Computed values

Calculations on demicheleite-(Cl) (bismuth sulfochloride) (space group Pnma) with DFT (LDA) yield a volume per atom of 24.1 Å³/atom. Experimentally, it has a volume of 25.79 Å³/atom (diffraction). Calculations on L21 MnCo2Ge with r2SCAN+D3 yield a volume per atom of 11.3 Å³/atom. With DFT-PBEsol, we obtain for chalcopyrite CdGeP2 (space group I-42d) a volume per atom of 22.1 Å³/atom. In the lab, it shows a volume of 22.15 Å³/atom (diffraction). Calculations on Cu2ZnSnSe4 (space group I-42m) with OFR2 yield a volume per atom of 22.6 Å³/atom. When it is measured, the volume is 22.93 Å³/atom (diffraction). Calculations on manganese metasilicate (space group P2_1/c) with revTPSS yield a volume per atom of 11.7 Å³/atom. Experimentally, MnSiO3 (P21/c) has a volume of 11.39 Å³/atom (diffraction). With r2SCAN+rVV10, we obtain for BaZnOS (space group Cmcm) a volume per atom of 19.2 Å³/atom. Experiment gives BaZnOS (Cmcm) a volume of 19.47 Å³/atom (240 K, diffraction). With r2SCAN+D4, we obtain for strontium hexaboride (space group Pm-3m) a volume per atom of 10.4 Å³/atom. Calculations on titanite-type CaSi2O5 with hybrid DFT (HSE06) yield a volume per atom of 10.1 Å³/atom. When it is measured, the volume is 10.00 Å³/atom (diffraction). Calculations on orthorhombic LaFeO3 (space group Pnma) with r2SCANh yield a volume per atom of 12.1 Å³/atom. Measurements on it find a volume of 12.11 Å³/atom (diffraction). With DFT (r2SCAN), we obtain for terbium iron garnet (Tb3Fe5O12) a volume per atom of 11.8 Å³/atom. Experiment gives Tb3Fe5O12 (Ia-3d) a volume of 12.02 Å³/atom (diffraction). Calculations on SrHI3O9 (space group P2_1/c) with DFT (r2SCAN) yield a volume per atom of 15.0 Å³/atom. Calculations on double perovskite cesium sodium bismuth chloride with r2SCAN-L yield a volume per atom of 31.7 Å³/atom. Experiment gives it a volume of 31.87 Å³/atom (298 K, diffraction).